Computed values

MgO₆Pb₂Te (#148) / r2SCAN, harmonic / lowest Γ-point optical phonon frequency (r2SCAN, negative if imaginary) -28 1/cm / r2SCAN wavenumber of the highest optical mode at Γ excluding the non-analytical term 746 1/cm / DFT (r2SCAN) frequency of the lowest-lying period-doubling lattice mode (imaginary taken as negative) 6 1/cm / most negative vibrational frequency with the r2SCAN meta-GGA (0 if all frequencies are real) -28 1/cm / maximum phonon wavenumber at the r2SCAN level 747 1/cm; vs experiment: MgO6Pb2Te (Fm-3m): highest zone-centre phonon = 761 cm⁻¹ (powder, Raman)
LiMgTe₂Tl (#119), element: Tl / r2SCAN+rVV10, harmonic / lowest Γ-point optical phonon frequency (r2SCAN, negative if imaginary) 14 1/cm / r2SCAN wavenumber of the highest optical mode at Γ excluding the non-analytical term 333 1/cm / DFT (r2SCAN) frequency of the lowest-lying period-doubling lattice mode (imaginary taken as negative) 8 1/cm / most negative vibrational frequency with the r2SCAN meta-GGA (0 if all frequencies are real) 0 1/cm / maximum phonon wavenumber at the r2SCAN level 372 1/cm / mean vibrational frequency from the r²SCAN functional 146 1/cm
Ga₂Li₅ (#166) / r2SCAN, harmonic / lowest Γ-point optical phonon frequency (r2SCAN, negative if imaginary) 99 1/cm / r2SCAN wavenumber of the highest optical mode at Γ excluding the non-analytical term 387 1/cm / DFT (r2SCAN) frequency of the lowest-lying period-doubling lattice mode (imaginary taken as negative) 60 1/cm / most negative vibrational frequency with the r2SCAN meta-GGA (0 if all frequencies are real) 0 1/cm / maximum phonon wavenumber at the r2SCAN level 415 1/cm / mean vibrational frequency from the r²SCAN functional 244 1/cm
Be2C (Fm-3m) / r2SCAN+rVV10, harmonic / lowest Γ-point optical phonon frequency (r2SCAN, negative if imaginary) 646 1/cm / r2SCAN wavenumber of the highest optical mode at Γ excluding the non-analytical term 713 1/cm / DFT (r2SCAN) frequency of the lowest-lying period-doubling lattice mode (imaginary taken as negative) 403 1/cm / most negative vibrational frequency with the r2SCAN meta-GGA (0 if all frequencies are real) 0 1/cm / maximum phonon wavenumber at the r2SCAN level 986 1/cm / mean vibrational frequency from the r²SCAN functional 627 1/cm
AlF₆GaRb₂ (#225) / r2SCAN, harmonic / lowest Γ-point optical phonon frequency (r2SCAN, negative if imaginary) 40 1/cm / r2SCAN wavenumber of the highest optical mode at Γ excluding the non-analytical term 542 1/cm / DFT (r2SCAN) frequency of the lowest-lying period-doubling lattice mode (imaginary taken as negative) -29 1/cm / most negative vibrational frequency with the r2SCAN meta-GGA (0 if all frequencies are real) -38 1/cm / maximum phonon wavenumber at the r2SCAN level 633 1/cm
Mo₂Se₆W (#189) / r2SCAN+D4, harmonic / lowest Γ-point optical phonon frequency (r2SCAN, negative if imaginary) 117 1/cm / r2SCAN wavenumber of the highest optical mode at Γ excluding the non-analytical term 347 1/cm / DFT (r2SCAN) frequency of the lowest-lying period-doubling lattice mode (imaginary taken as negative) -14 1/cm / most negative vibrational frequency with the r2SCAN meta-GGA (0 if all frequencies are real) -14 1/cm / maximum phonon wavenumber at the r2SCAN level 348 1/cm
CaH₂O₂ (#31) / r2SCAN+D3, harmonic / lowest Γ-point optical phonon frequency (r2SCAN, negative if imaginary) 63 1/cm / r2SCAN wavenumber of the highest optical mode at Γ excluding the non-analytical term 3710 1/cm / DFT (r2SCAN) frequency of the lowest-lying period-doubling lattice mode (imaginary taken as negative) -21 1/cm / maximum phonon wavenumber at the r2SCAN level 3716 1/cm; vs experiment: CaH2O2 (portlandite, P-3m1): highest zone-centre phonon = 3637 cm⁻¹ (powder, FTIR)
KRh2P2 (I4/mmm) / r2SCAN, harmonic / lowest Γ-point optical phonon frequency (r2SCAN, negative if imaginary) 97 1/cm / r2SCAN wavenumber of the highest optical mode at Γ excluding the non-analytical term 392 1/cm / DFT (r2SCAN) frequency of the lowest-lying period-doubling lattice mode (imaginary taken as negative) 33 1/cm / most negative vibrational frequency with the r2SCAN meta-GGA (0 if all frequencies are real) 0 1/cm / maximum phonon wavenumber at the r2SCAN level 392 1/cm / mean vibrational frequency from the r²SCAN functional 214 1/cm
chiolite (Al₃F₁₄Na₅) / r2SCAN+rVV10, harmonic / lowest Γ-point optical phonon frequency (r2SCAN, negative if imaginary) -17 1/cm / r2SCAN wavenumber of the highest optical mode at Γ excluding the non-analytical term 722 1/cm / DFT (r2SCAN) frequency of the lowest-lying period-doubling lattice mode (imaginary taken as negative) 11 1/cm / most negative vibrational frequency with the r2SCAN meta-GGA (0 if all frequencies are real) -17 1/cm / maximum phonon wavenumber at the r2SCAN level 738 1/cm
Rb2NaGdCl6 (I4/m) / harmonic phonons (r2SCAN+rVV10, with PBEsol's Born charges) / lowest Γ-point optical phonon frequency (r2SCAN, negative if imaginary) 18 1/cm / r2SCAN wavenumber of the highest optical mode at Γ excluding the non-analytical term 285 1/cm / DFT (r2SCAN) frequency of the lowest-lying period-doubling lattice mode (imaginary taken as negative) 12 1/cm / most negative vibrational frequency with the r2SCAN meta-GGA (0 if all frequencies are real) 0 1/cm / maximum phonon wavenumber at the r2SCAN level 293 1/cm / mean vibrational frequency from the r²SCAN functional 123 1/cm
Br₂FrRa₂Sb (#164) / r2SCAN+rVV10, harmonic / lowest Γ-point optical phonon frequency (r2SCAN, negative if imaginary) 31 1/cm / r2SCAN wavenumber of the highest optical mode at Γ excluding the non-analytical term 115 1/cm / DFT (r2SCAN) frequency of the lowest-lying period-doubling lattice mode (imaginary taken as negative) 17 1/cm / most negative vibrational frequency with the r2SCAN meta-GGA (0 if all frequencies are real) 0 1/cm / maximum phonon wavenumber at the r2SCAN level 127 1/cm / mean vibrational frequency from the r²SCAN functional 64 1/cm
BaNbO₆ScSr (#216) / r2SCAN, harmonic / lowest Γ-point optical phonon frequency (r2SCAN, negative if imaginary) -96 1/cm / r2SCAN wavenumber of the highest optical mode at Γ excluding the non-analytical term 825 1/cm / DFT (r2SCAN) frequency of the lowest-lying period-doubling lattice mode (imaginary taken as negative) -59 1/cm / most negative vibrational frequency with the r2SCAN meta-GGA (0 if all frequencies are real) -96 1/cm / maximum phonon wavenumber at the r2SCAN level 825 1/cm
KBOS (Ima2) / r2SCAN+rVV10, harmonic / lowest Γ-point optical phonon frequency (r2SCAN, negative if imaginary) 20 1/cm / r2SCAN wavenumber of the highest optical mode at Γ excluding the non-analytical term 1206 1/cm / DFT (r2SCAN) frequency of the lowest-lying period-doubling lattice mode (imaginary taken as negative) -52 1/cm / most negative vibrational frequency with the r2SCAN meta-GGA (0 if all frequencies are real) -52 1/cm / maximum phonon wavenumber at the r2SCAN level 1307 1/cm
O₃ScY (#62) / r2SCAN, harmonic / lowest Γ-point optical phonon frequency (r2SCAN, negative if imaginary) 96 1/cm / r2SCAN wavenumber of the highest optical mode at Γ excluding the non-analytical term 666 1/cm / DFT (r2SCAN) frequency of the lowest-lying period-doubling lattice mode (imaginary taken as negative) 43 1/cm / most negative vibrational frequency with the r2SCAN meta-GGA (0 if all frequencies are real) 0 1/cm / maximum phonon wavenumber at the r2SCAN level 705 1/cm / mean vibrational frequency from the r²SCAN functional 340 1/cm
antiperovskite Ca₃NSb / r2SCAN+rVV10, harmonic / lowest Γ-point optical phonon frequency (r2SCAN, negative if imaginary) 118 1/cm / r2SCAN wavenumber of the highest optical mode at Γ excluding the non-analytical term 330 1/cm / DFT (r2SCAN) frequency of the lowest-lying period-doubling lattice mode (imaginary taken as negative) 76 1/cm / most negative vibrational frequency with the r2SCAN meta-GGA (0 if all frequencies are real) 0 1/cm / maximum phonon wavenumber at the r2SCAN level 481 1/cm / mean vibrational frequency from the r²SCAN functional 208 1/cm
O₃TaTl (#227) / r2SCAN, harmonic / lowest Γ-point optical phonon frequency (r2SCAN, negative if imaginary) -33 1/cm / r2SCAN wavenumber of the highest optical mode at Γ excluding the non-analytical term 866 1/cm / DFT (r2SCAN) frequency of the lowest-lying period-doubling lattice mode (imaginary taken as negative) -31 1/cm / most negative vibrational frequency with the r2SCAN meta-GGA (0 if all frequencies are real) -33 1/cm / maximum phonon wavenumber at the r2SCAN level 867 1/cm
BCs₃O₃ (#176) / r2SCAN+rVV10, harmonic / lowest Γ-point optical phonon frequency (r2SCAN, negative if imaginary) 40 1/cm / r2SCAN wavenumber of the highest optical mode at Γ excluding the non-analytical term 1165 1/cm / DFT (r2SCAN) frequency of the lowest-lying period-doubling lattice mode (imaginary taken as negative) -16 1/cm / most negative vibrational frequency with the r2SCAN meta-GGA (0 if all frequencies are real) -16 1/cm / maximum phonon wavenumber at the r2SCAN level 1212 1/cm
Be₂N₂OSi (#36) / r2SCAN, harmonic / lowest Γ-point optical phonon frequency (r2SCAN, negative if imaginary) 259 1/cm / DFT (r2SCAN) frequency of the lowest-lying period-doubling lattice mode (imaginary taken as negative) 135 1/cm / most negative vibrational frequency with the r2SCAN meta-GGA (0 if all frequencies are real) 0 1/cm / maximum phonon wavenumber at the r2SCAN level 1109 1/cm / mean vibrational frequency from the r²SCAN functional 624 1/cm / edge wavenumber ratio ν_high/ν_low for the first gap in the r2SCAN lattice vibration spectrum (1 in the absence of a gap) 1
B₄BeH₁₆Mg (#81) / r2SCAN+rVV10, harmonic / lowest Γ-point optical phonon frequency (r2SCAN, negative if imaginary) 56 1/cm / r2SCAN wavenumber of the highest optical mode at Γ excluding the non-analytical term 2566 1/cm / DFT (r2SCAN) frequency of the lowest-lying period-doubling lattice mode (imaginary taken as negative) -98 1/cm / most negative vibrational frequency with the r2SCAN meta-GGA (0 if all frequencies are real) -98 1/cm / maximum phonon wavenumber at the r2SCAN level 2574 1/cm
marcasite-type RuTe₂ / r2SCAN+rVV10, harmonic / lowest Γ-point optical phonon frequency (r2SCAN, negative if imaginary) 106 1/cm / r2SCAN wavenumber of the highest optical mode at Γ excluding the non-analytical term 241 1/cm / DFT (r2SCAN) frequency of the lowest-lying period-doubling lattice mode (imaginary taken as negative) 64 1/cm / most negative vibrational frequency with the r2SCAN meta-GGA (0 if all frequencies are real) 0 1/cm / maximum phonon wavenumber at the r2SCAN level 273 1/cm / mean vibrational frequency from the r²SCAN functional 168 1/cm; vs experiment: RuTe2 (Pa-3): highest zone-centre phonon = 247 cm⁻¹ (single crystal, 80 K, far-infrared reflectance peak)
H₆LiMn₂Re (#225) / harmonic phonons (r2SCAN+rVV10, with PBE+U's Born charges) / lowest Γ-point optical phonon frequency (r2SCAN, negative if imaginary) -549 1/cm / r2SCAN wavenumber of the highest optical mode at Γ excluding the non-analytical term 2273 1/cm / DFT (r2SCAN) frequency of the lowest-lying period-doubling lattice mode (imaginary taken as negative) -537 1/cm / most negative vibrational frequency with the r2SCAN meta-GGA (0 if all frequencies are real) -549 1/cm / maximum phonon wavenumber at the r2SCAN level 2273 1/cm
Ba₂LiO₆Os (#225) / r2SCAN, harmonic / lowest Γ-point optical phonon frequency (r2SCAN, negative if imaginary) 115 1/cm / r2SCAN wavenumber of the highest optical mode at Γ excluding the non-analytical term 771 1/cm / DFT (r2SCAN) frequency of the lowest-lying period-doubling lattice mode (imaginary taken as negative) 62 1/cm / most negative vibrational frequency with the r2SCAN meta-GGA (0 if all frequencies are real) 0 1/cm / maximum phonon wavenumber at the r2SCAN level 771 1/cm / mean vibrational frequency from the r²SCAN functional 300 1/cm
Co2TiGa (Fm-3m) / r2SCAN, harmonic / lowest Γ-point optical phonon frequency (r2SCAN, negative if imaginary) 227 1/cm / r2SCAN wavenumber of the highest optical mode at Γ excluding the non-analytical term 290 1/cm / DFT (r2SCAN) frequency of the lowest-lying period-doubling lattice mode (imaginary taken as negative) 140 1/cm / most negative vibrational frequency with the r2SCAN meta-GGA (0 if all frequencies are real) 0 1/cm / maximum phonon wavenumber at the r2SCAN level 328 1/cm / mean vibrational frequency from the r²SCAN functional 218 1/cm
Ba₂F₆LiNa (#225) / r2SCAN, harmonic / lowest Γ-point optical phonon frequency (r2SCAN, negative if imaginary) -79 1/cm / r2SCAN wavenumber of the highest optical mode at Γ excluding the non-analytical term 446 1/cm / DFT (r2SCAN) frequency of the lowest-lying period-doubling lattice mode (imaginary taken as negative) -53 1/cm / most negative vibrational frequency with the r2SCAN meta-GGA (0 if all frequencies are real) -79 1/cm / maximum phonon wavenumber at the r2SCAN level 509 1/cm
H₆Ni₂Sc (#191) / r2SCAN, harmonic / lowest Γ-point optical phonon frequency (r2SCAN, negative if imaginary) -54 1/cm / r2SCAN wavenumber of the highest optical mode at Γ excluding the non-analytical term 1534 1/cm / DFT (r2SCAN) frequency of the lowest-lying period-doubling lattice mode (imaginary taken as negative) -181 1/cm / most negative vibrational frequency with the r2SCAN meta-GGA (0 if all frequencies are real) -181 1/cm / maximum phonon wavenumber at the r2SCAN level 1557 1/cm
H₇IrLi₂ (#111) / r2SCAN+D4, harmonic / lowest Γ-point optical phonon frequency (r2SCAN, negative if imaginary) -160 1/cm / r2SCAN wavenumber of the highest optical mode at Γ excluding the non-analytical term 2260 1/cm / DFT (r2SCAN) frequency of the lowest-lying period-doubling lattice mode (imaginary taken as negative) -156 1/cm / most negative vibrational frequency with the r2SCAN meta-GGA (0 if all frequencies are real) -160 1/cm / maximum phonon wavenumber at the r2SCAN level 2260 1/cm
As₂O₃ (#43) / r2SCAN+rVV10, harmonic / lowest Γ-point optical phonon frequency (r2SCAN, negative if imaginary) 10 1/cm / r2SCAN wavenumber of the highest optical mode at Γ excluding the non-analytical term 831 1/cm / DFT (r2SCAN) frequency of the lowest-lying period-doubling lattice mode (imaginary taken as negative) 8 1/cm / maximum phonon wavenumber at the r2SCAN level 832 1/cm; vs experiment: As2O3 (P21/c): highest zone-centre phonon = 814 cm⁻¹ (Raman)
ClNNb (#59) / r2SCAN+rVV10, harmonic / lowest Γ-point optical phonon frequency (r2SCAN, negative if imaginary) 132 1/cm / r2SCAN wavenumber of the highest optical mode at Γ excluding the non-analytical term 593 1/cm / DFT (r2SCAN) frequency of the lowest-lying period-doubling lattice mode (imaginary taken as negative) -135 1/cm / most negative vibrational frequency with the r2SCAN meta-GGA (0 if all frequencies are real) -135 1/cm / maximum phonon wavenumber at the r2SCAN level 630 1/cm
BiF₆K (#148) / r2SCAN, harmonic / lowest Γ-point optical phonon frequency (r2SCAN, negative if imaginary) 89 1/cm / r2SCAN wavenumber of the highest optical mode at Γ excluding the non-analytical term 554 1/cm / DFT (r2SCAN) frequency of the lowest-lying period-doubling lattice mode (imaginary taken as negative) 35 1/cm / most negative vibrational frequency with the r2SCAN meta-GGA (0 if all frequencies are real) 0 1/cm / maximum phonon wavenumber at the r2SCAN level 585 1/cm / mean vibrational frequency from the r²SCAN functional 240 1/cm
Be₂C₂Ti (#164), element: Be / r2SCAN+rVV10, harmonic / lowest Γ-point optical phonon frequency (r2SCAN, negative if imaginary) 302 1/cm / r2SCAN wavenumber of the highest optical mode at Γ excluding the non-analytical term 761 1/cm / DFT (r2SCAN) frequency of the lowest-lying period-doubling lattice mode (imaginary taken as negative) 181 1/cm / most negative vibrational frequency with the r2SCAN meta-GGA (0 if all frequencies are real) 0 1/cm / maximum phonon wavenumber at the r2SCAN level 814 1/cm / mean vibrational frequency from the r²SCAN functional 547 1/cm
KBeH3 (R3m) / r2SCAN, harmonic / lowest Γ-point optical phonon frequency (r2SCAN, negative if imaginary) 170 1/cm / r2SCAN wavenumber of the highest optical mode at Γ excluding the non-analytical term 1794 1/cm / DFT (r2SCAN) frequency of the lowest-lying period-doubling lattice mode (imaginary taken as negative) 62 1/cm / most negative vibrational frequency with the r2SCAN meta-GGA (0 if all frequencies are real) 0 1/cm / maximum phonon wavenumber at the r2SCAN level 1870 1/cm / mean vibrational frequency from the r²SCAN functional 686 1/cm
Fr2PdBr4 (P4/mmm) / r2SCAN+rVV10, harmonic / lowest Γ-point optical phonon frequency (r2SCAN, negative if imaginary) 43 1/cm / r2SCAN wavenumber of the highest optical mode at Γ excluding the non-analytical term 241 1/cm / DFT (r2SCAN) frequency of the lowest-lying period-doubling lattice mode (imaginary taken as negative) 5 1/cm / most negative vibrational frequency with the r2SCAN meta-GGA (0 if all frequencies are real) 0 1/cm / maximum phonon wavenumber at the r2SCAN level 246 1/cm / mean vibrational frequency from the r²SCAN functional 92 1/cm